First-principles data

GeNi (space group Pm$\bar{3}$m, no. 221) / SCAN / DOS near E$_F$ (about ±0.2 eV): 0.430 states/eV per atom / average Fermi velocity: 7.259 10⁵ m/s
NaSb (space group F$\bar{4}$3m, no. 216) / PET-OMat-S (machine-learned potential) / average volume per atom: 47 A^3/atom [measured: NaSb (P21/c): volume = 29.80 Å³/atom (diffraction)]
BaHfO$_6$SnSr (space group Pmmm, no. 47) / PBEsol / wavenumber of the lowest-lying optical phonon at the Brillouin zone centre (negative if imaginary): -81.48 1/cm
palladosilicide (Pd$_2$Si), +2.4% uniaxial strain along [1-100] / r2SCAN / a-axis lattice constant: 6.583 Å / cell parameter along the c axis: 3.456 Å / density: 9.391 g cm⁻³ / average nearest-neighbor distance ⟨d$_{NN}$⟩: 2.467 Å / minimum distance from Pd to its nearest neighbors: 2.408 Å / maximum distance from Pd to its first-shell neighbors: 2.855 Å [measured: unstrained Pd2Si (Fe2P type, P-62m): a = 6.493 Å; unstrained Pd2Si (P-62m): density = 9.6 g/cm³]
AlN$_3$Sc$_2$ (space group C2/c, no. 15) / PBE / hole effective mass (harmonic mean over directions): 0.412 m0 / ΔE vs. Immm order: 2.760 meV atom⁻¹
CoNi$_3$Sn$_4$ (space group R3, no. 146) / PBE / formation energy: 0.0 eV per atom
GeSi$_7$ (space group I$\bar{4}$2m, no. 121), -1% biaxial strain in the (001) plane / Tersoff (force field) / average volume per atom: 20 A^3/atom
Mo$_2$N$_3$Ta (space group P$\bar{3}$m1, no. 164), +1.5% biaxial strain in the (10-10) plane / PBE / DOS near E$_F$ (about ±0.4 eV): 0.428 states/eV per atom
Al$_4$SSe$_3$ (space group P3m1, no. 156) / LDA / calculated bandgap: 1.0 eV
HfZrTi2N4 (space group R3m), +3% biaxial strain in the (0001) plane / PBE / DOS near E$_F$ (about ±0.2 eV): 0.373 states/eV per atom / E$_{strain}$: 26.76 meV atom⁻¹ / mean in-plane normal stress in the tension-positive convention: 13.02 GPa
CaGa2P2 (space group P63/mmc), at 2 GPa / LDA / wavenumber of the lowest-lying optical phonon at the Brillouin zone centre (negative if imaginary): 54.86 1/cm
AlCTiW (space group P$\bar{6}$m2, no. 187), at 8 GPa / LAK / DOS near E$_F$ (about ±0.2 eV): 0.517 states/eV per atom